compound & symmetry & method & atomic volume [Å3/atom] & observed \\
\hline
Ru$_{3}$LaSi$_{2}$ & P6/mmm, #191 & LDA & 16.0 & Ru3LaSi2 (P63/m): volume 16.55 Å³/atom (diffraction) \\
Sn$_{3}$GeO$_{8}$ & Pmmm, #47 & r2SCAN & 11.5 & - \\